Computed values

According to PBE+D3(BJ), a sheet of Ga3SeS2 (C2/m) (2 layers) has a computed electronic band gap of 1.77 eV.

At the SCAN level, Co at the Al position in MgInAlO$_4$ (Imma) (on 1 of 4 sublattice sites) (remark: doubtful: it includes the strain energy of another functional's geometry) shows a substitutional energy of 4.72 eV.

At the DFT (PBEsol) level, SrBaIrO$_4$ (I4mm) shows a computed electronic band gap of 0.00 eV.

According to DFT (PBE), TiNb$_3$Al$_2$C$_2$ (P3m1) has a DOS near E$_F$ (about ±0.4 eV) of 0.373 states/eV per atom.

At the PET-MAD-S 1.6 (machine-learned potential) level, In$_4$Al$_3$GaAs$_4$Sb$_4$ (R3m) shows a ΔE$_f$ of -0.34 eV/atom.

According to PBE+D3(BJ), a 2D form of HfSnS$_4$ (C2/m) (3 ML) has a cleavage energy of 0.36 J/m^2.

At the PBE+D3 level, GaAl$_3$As$_2$SbP (Pm) shows a computed electronic band gap of 0.67 eV.

According to SevenNet-0 (machine-learned potential), Y2O2BrCl (P4mm) (remark: doubtful: the cell and its end members may not have kept one structure) has a ΔE$_{mix}$ vs. P4/nmm YOCl and P4/nmm YOBr of 6.219 meV atom⁻¹.

At the PBE+D3(BJ) level, PtSSe (P3m1) shows a cell length a of 3.675 angstrom and a lattice parameter c of 18.97 angstrom.

According to DFT (PBE), AuGaTe$_2$ (R3m) has a cell length a of 4.525 angstrom, a lattice parameter c of 21.56 angstrom, a mass per unit volume of 6.801 g/cm³, a mean nearest-neighbour (NN) spacing of 2.697 angstrom and a shortest interatomic contact of 2.647 angstrom.

According to DFT (PBEsol), neutral interstitial Ge in SnGe$_{10}$Si (Pm) (24-atom supercell) has a DOS near E$_F$ (about ±0.4 eV) of 0.179 states/eV per atom.

In the lab, HfO2 (phase not stated) shows a band gap of 6.0 eV. At the r2SCAN meta-GGA level, tetragonal hafnium oxide shows a computed electronic band gap of 5.10 eV.

According to PBE+D3(BJ), WMoSTeSe2 (Pm) has a mass per unit volume of 8.079 g/cm³, a mean nearest-neighbour (NN) spacing of 2.520 angstrom, a cell length a of 5.690 angstrom, a b lattice parameter of 3.300 angstrom, a lattice parameter c of 13.08 angstrom and a conventional unit cell angle β of 90.68 deg.

At the DFT (PBE) level, the yttrium oxyselenide(11$\bar{2}$0) surface (P$\bar{3}$m1) (t$_{film}$ = 7.7 Å) shows a mean nearest-neighbour (NN) spacing of 2.329 angstrom, an extent of the slab's atomic coordinates along the surface normal of 6.241 angstrom and a shortest interatomic contact of 2.164 angstrom.

Experimentally, bulk CdCl2 (R-3m) has a band gap of 6.4 eV (single crystal, near-normal-incidence reflectance). According to LDA (VWN), a 2D form of cadmium chloride (R$\bar{3}$m) (4 ML) has a computed minimum direct band gap of 3.332 eV.

According to DFT-LDA, K4SnSiO6 (P21/m) has a ΔE$_{mix}$ vs. Pnma K$_2$SnO$_3$ and Pnma K$_2$SiO$_3$ of 43.01 meV atom⁻¹.

According to DFT (PBEsol), a neutral As-on-In antisite (site 1 of 2) in In$_2$GaAlAs$_4$ (R3m) (32-atom supercell) (remark: doubtful) has a net magnetic moment of the simulation cell (spin only) of 0.193 Bohr magnetons and a largest single-site spin moment (m$_{max}$) of 0.024 Bohr magnetons.

At the DFT (PBE) level, Ni substituting for Al in Co2AlSi2 (P-3m1) (1 in 6) shows a cell length a of 3.923 angstrom, a lattice parameter c of 4.620 angstrom, an average distance from the impurity site to the 6 nearest atoms of 2.382 angstrom and a volume change per atom of -0.481 %.

According to DFT (PBE), the Cu3Au-type ZrIr$_3$(111) surface (t$_{film}$ = 9.2 Å) has a mean nearest-neighbour (NN) spacing of 2.748 angstrom, an extent of the slab's atomic coordinates along the surface normal of 6.859 angstrom and a shortest interatomic contact of 2.729 angstrom.

At the DFT (PBEsol) level, neutral interstitial N in TiNbCN (R3m) (28-atom supercell) shows a maximum host-atom displacement Δr$_{max}$ of 0.212 angstrom.

At the WC level, the In$_3$NPSb(11$\bar{2}$0) surface (P3m1) (t$_{film}$ = 4.0 Å) shows a computed minimum direct band gap of 1.518 eV.

According to WC, a 2D form of V$_2$Cl$_2$FBr$_3$ (remark: doubtful: the cell and its end members may not have kept one structure) has an alloy formation energy referenced to the corresponding V$_2$Cl$_3$Br$_3$ and V$_2$F$_3$Br$_3$ sheets of -10.03 meV atom⁻¹.

When Ag2O (Pn-3m) is measured, the volume is 17.98 Å³/atom (diffraction). According to DFT-LDA, cuprite-type silver oxide has a cell volume per atom of 16.6 Å^3/atom.

At the PET-OMAD-S (machine-learned potential) level, a neutral C vacancy (3-fold site) in TaSiC2 (P63mc) (32-atom cell, from the pure elements) shows a formation energy of 1.29 eV.